First-principles data

When Ir (Fm-3m) is measured, the volume is 14.15 Å³/atom (diffraction). Within GGA-PBEsol, Ir in P6₃/mmc is found to have a mean atomic volume of 14.1 Å^3/atom.
Within GGA-PBEsol, E-phase TiNiSi (at 3 GPa) is found to have a N(E) within ~0.4 eV of EF of 0.521 states/eV per atom.
Within HSE, ScMg₂Se₃F in P6̄m2 (-3% biaxial strain in the (0001) plane) is found to have a theoretical minimum direct band gap of 2.336 eV.
When unstrained SiO2 (P41212) is measured, the volume is 14.27 Å³/atom (diffraction). α-cristobalite SiO₂ (-1% biaxial strain in the (100) plane) was studied in Tersoff (force field), where its mean atomic volume equals 15.1 Å^3/atom.
Within GW (G0W0 from LDA), tetragonal PbTiO₃ in P4mm is found to have a theoretical minimum direct band gap of 4.049 eV.
Within GGA-PBE, MnCu₄In in P6₃mc is found to have a cell length a of 4.969 angstrom and a unit cell dimension c of 7.980 angstrom.
Cs₂TiCl₆ in Fm3̄m (at 6 GPa) was studied in r²SCAN, where its electron band mass equals 1.98 mₑ.
A nanosheet of MoWS₄ was studied in PW91, where its electron band mass equals 0.40 mₑ.
GaFe₃O₆ in R3 was studied in GGA-PBEsol, where its maximum atom-resolved spin moment equals 3.688 Bohr magnetons.
Within GGA-PBE, PbMgSSe in P3m1 is found to have a theoretical electronic band gap of 1.13 eV.
Pb₂HfSnO₆ in I4mm was studied in GGA-PBEsol, where its electron band mass equals 0.32 mₑ.
In the lab, unstrained PdS2 (Pbca) shows a band gap of 0.7 eV. Within AM05, PdS2 in Pa-3 (on the lattice of PdSe2) is found to have a theoretical electronic band gap of 0.00 eV.
A nanosheet of CoNiO₄ (-2% uniaxial strain along a shortest lattice vector) was studied in HSE, where its magnetization M equals 0.17 μB/atom.
Within GFN1-xTB (tight binding), gamma-CuCl (+1.5% biaxial strain in the (110) plane) is found to have a total energy per atom referenced to zero strain of 2.059 meV atom⁻¹ and an avg. in-plane stress (+ = tension) of 1.058 GPa.
Within GGA-PBEsol, AuGaO₃ in C2/c (on the lattice of AuAlO3) is found to have a mean distance to the closest neighbouring atom of 1.964 angstrom and a mean distance between the gallium site and the 4 closest atoms of 1.947 angstrom.
VSn₂S₆ in P3̄m1 was studied in rev-vdW-DF2, where its cell length a equals 3.567 angstrom, its unit cell dimension c equals 17.27 angstrom, its D_calc equals 4.197 g/cm^3, its mean distance to the closest neighbouring atom equals 2.519 angstrom, its minimum distance from Sn to its nearest neighbors equals 2.562 angstrom and its maximum distance from Sn to its first-shell neighbors equals 2.562 angstrom.